Calculated properties

[PET-OMAD-S+D3(BJ) (machine-learned potential)] tetragonal CdZnLi2P2 in P-4m2, tetragonal: highest zone-center phonon frequency of the computed cell = 418.0 1/cm, LiZnP–LiCdP mixing energy (F-43m endmembers as reference) = 9.393 meV/atom
[DFT (PBE)] tetragonal NbHfCN in P4/mmm, tetragonal, phosphorus replacing carbon (P_C), 25% P: lattice constant a = 3.242 Å, lattice parameter c = 4.659 Å, average distance from the dopant site to its 6 nearest neighbors = 2.474 Å, change in average atomic volume = 6.382 %
[DFT (PBEsol)] triclinic Sn3AuPt3La2Si in P1, triclinic: atomic volume = 22 Å3/atom
[DFT (PBEsol)] zinc blende CuI: atomic volume = 26 Å3/atom; vs experiment: volume = 29.08 Å³/atom (diffraction)
[DFT (PBEsol)] monoclinic Ag3Ir3Mo2W4 in Pm, monoclinic, neutral silver antisite on the iridium site (Ag_Ir) (next to 2 Ag, 2 Ir, 4 Mo and 4 W), 24-atom cell, from the pure elements: ΔE_f = 1.9 eV
[DFT (PBEsol)] orthorhombic CdCaS2O8(010) surface in Amm2, orthorhombic, 6.9 Å film: computed minimum direct band gap = 3.927 eV
[DFT (PBE)] orthorhombic Cd10Se8TeS in C222, orthorhombic: computed band gap = 0.5 eV
[DFT-LDA] monoclinic Ta2RbKO6 in C2/m, monoclinic (remark: doubtful: it includes the strain energy of another functional's geometry): E_form = -3.0 eV per atom
[DFT (PBE)] In5P2As2Sb in I-4m2 (remark: doubtful: it includes the strain energy of another functional's geometry): E_form = -0.2 eV per atom
[DFT (PBEsol)] trigonal Al3InN4 in P3m1, trigonal, neutral aluminum vacancy (V_Al) (site 5 of 6), 48-atom cell (remark: doubtful: the moment doesn't fit the electron count, so bands are partly filled on this k-mesh): computed max. energy gap near E_F = 0.719 eV, computed electronic gap between occupied and empty levels = 0.000 eV
[r2SCAN meta-GGA] tetragonal HfTiCN in P4mm, tetragonal: density of states N(E) averaged over approximately E_F ± 0.4 eV = 0.255 states/eV per atom
[DFT (PBE)] tetragonal Co2Sr2O5 in P4/mmm, tetragonal (remark: doubtful): density of states N(E) averaged over approximately E_F ± 0.4 eV = 0.556 states/eV per atom, degree of spin polarisation around E_F = -83.07 %
[DFT-LDA] TaNbC in P3m1, (11-20) surface, 6.2 Å film (remark: doubtful: it includes the strain energy of another functional's geometry): surface energy γ = 3.9 J m-2
[optB88-vdW] trigonal TaHfSe4 in P-3m1, trigonal, sulfur replacing selenium (S_Se) (next to 3 Hf), 1 in 16: density of states N(E) averaged over approximately E_F ± 0.4 eV = 0.348 states/eV per atom
[DFT (PBE)] tetragonal Pd2Hf in I4/mmm, tetragonal, yttrium replacing hafnium (Y_Hf), under +2.4% of biaxial strain in the (001) plane, 11.1% Y: lattice constant a = 3.510 Å, lattice parameter c = 8.642 Å, average distance from the dopant site to its 10 nearest neighbors = 2.919 Å, change in average atomic volume = 0.776 %
[LAK] triclinic SnGeCSi5 in P1, triclinic, neutral germanium antisite on the carbon site (Ge_C), 32-atom cell, from the pure elements (remark: doubtful: it includes the strain energy of another functional's geometry): ΔE_f = -1.2 eV
[PET-OMAD-S (machine-learned potential)] Ti3Mo3C4Si2 in P3m1: E_form = -0.6 eV per atom
[DFT (PBEsol)] orthorhombic Ru2Si(001) surface in Pnma, orthorhombic, 7.4 Å film: density of states N(E) averaged over approximately E_F ± 0.2 eV = 0.963 states/eV per atom
[MACE-MPA-0 (machine-learned potential)] monoclinic GeC3Si4O16 in C2, monoclinic: Voigt–Reuss–Hill shear modulus = 51.29 GPa, E_VRH = 108.2 GPa, highest zone-center phonon frequency of the computed cell = 1153 1/cm, GeSiO4–CSiO4 mixing energy (C2221 endmembers as reference) = 28.43 meV/atom
[DFT (PBEsol)] Cd3Mg, (0001) film, about 10 Å thick, with Sc for the outermost Mg (remark: doubtful): density of states N(E) averaged over approximately E_F ± 0.2 eV = 0.662 states/eV per atom
[r2SCAN+D3(BJ)] Al(311) surface, 6.1 Å film: density of states N(E) averaged over approximately E_F ± 0.2 eV = 0.345 states/eV per atom
[r2SCAN meta-GGA] hexagonal close-packed Ni(0001) surface, 10.0 Å film: magnetic moment = 0.7 μB/atom
[DFT-LDA] trigonal Al2Ga4As5Sb in P3m1, trigonal, neutral arsenic antisite on the gallium site (As_Ga) (site 4 of 4), 36-atom cell, from the pure elements (remark: doubtful: it includes the strain energy of another functional's geometry): ΔE_f = 1.7 eV
[non-SCC DFTB+LJ (tight binding)] orthorhombic BN in Fmm2, orthorhombic, sheet, 5 layers: computed minimum direct band gap = 3.937 eV; vs experiment: BN (hexagonal (layered), P63/mmc): smallest direct gap = 6.42 eV (film, 300 K, photocurrent excitation spectroscopy)
[DFT-LDA] orthorhombic Ta3Ge4Si2(001) surface in C222, orthorhombic, 20.0 Å film: density of states N(E) averaged over approximately E_F ± 0.2 eV = 0.557 states/eV per atom
[r2SCAN+D3(BJ)-ATM] orthorhombic Na2SeO4 in Fddd, orthorhombic (remark: doubtful: it includes the strain energy of another functional's geometry): E_form = -1.5 eV per atom; vs experiment: formation enthalpy = -1069 kJ/mol (298 K)
[DFT (PBEsol)] monoclinic Cu4Co(100) surface in C2/m, monoclinic, 7.3 Å film: magnetic moment = 0.3 μB/atom
[DFT (PBE)] trigonal Mg2Li in P-3m1, trigonal: density of states N(E) averaged over approximately E_F ± 0.4 eV = 0.432 states/eV per atom
[SevenNet-0 (machine-learned potential)] orthorhombic ZnHg2STe2 in Imm2, orthorhombic: E_form = -0.3 eV per atom
[MACE-MPA-0 (machine-learned potential)] BAlP2 in R3m, (11-20) surface, 7.0 Å film: surface energy γ = 0.4 J m-2
[r2SCAN meta-GGA] monoclinic CuAg(001) surface in C2/m, monoclinic, 12.9 Å film: density of states N(E) averaged over approximately E_F ± 0.2 eV = 0.308 states/eV per atom
[DFT-LDA] trigonal Si3GeSn2(11-20) surface in P3m1, trigonal, 8.4 Å film, hydrogen-capped: electron affinity = 3.4 eV